Simulation summary

According to DFT-PBEsol, manganese tetraboride in Immm, No. 71 has a volume of 7 Å³ per atom. In the lab, MnB4 (C2/m) shows a volume of 7.33 Å³/atom (diffraction).
According to DFT-PBEsol, HfTi₂CrC₂N₂ in Cm, No. 8 (Cm site ordering, fraction of unlike pairs = 58%) has a magnetic moment of 0.3 μB per atom.
According to DFT-PBEsol, Co₃Ir₃Mo₂ in Pm, No. 6 (uniaxial strain ∥ [100]: +1.5%) has a magnetic moment of 0.1 μB per atom.
According to DFT (r2SCAN), HfScP₂ in R3̄m, No. 166 (remark: without LO-TO splitting) has a highest zone-center phonon of 367 cm⁻¹.
At the DFT (r2SCAN) level, Zr₄P₃O in Cmmm, No. 65 shows a lattice constant a of 7.269 Å, a lattice constant b of 10.25 Å, a lattice constant c of 3.638 Å, a density of 5.804 g/cm³, a mean distance to the nearest neighbour of 2.501 Å and a shortest distance from O to its first shell of neighbours of 2.408 Å.
At the HISS level, CoMnGe in I4mm, No. 107 (remark: doubtful: it relaxed to a cell whose proportions differ from the given one's by over 8%) shows a transverse speed of sound in a polycrystal of 2.668 km/s and an elastic Debye temperature of 366.0 K.
According to DFT-PBEsol, AlCd₂AgTe₄ in I4̄2m, No. 121 has a bulk modulus of 45 GPa.
According to HSE06+D3, C₁₂H₁₂N₂Se₂ in P1̄, No. 2 (under 3 GPa) has a calculated band gap of 2.9 eV.
At the HSE06+D3 level, In3GaTeSe2S in P1 shows a volume of 30 Å³ per atom.
According to DFT (r2SCAN), AlGa₂AsN₂ in C222₁, No. 20 has a formation energy of -0.5 eV per atom.
At the MACE-MPA-0 (machine-learned potential) level, Zn₃Ta in I4/mmm, No. 139 (remark: without LO-TO splitting) shows a highest zone-center phonon of 206 cm⁻¹.
At the WC level, SrIr2Si2 in I4/mmm (+3% uniaxial strain along [100]) shows a density of states within about 0.2 eV of the Fermi level of 0.277 states/eV per atom, an energy relative to the unstrained cell of 10.79 meV/atom and a uniaxial stress, positive in tension of 6.642 GPa.